DFT results

| compound | space group | system | theory | calculated band gap [eV] | lab value |
|---|---|---|---|---|---|
| ZrSe3 | P21/m | +3% biaxial strain in the (001) plane, other dimensions held | HSE03+SOC | 1.2 | unstrained ZrSe3 (P21/m): band gap 1.1 eV (single crystal, 295 K, optical absorption) |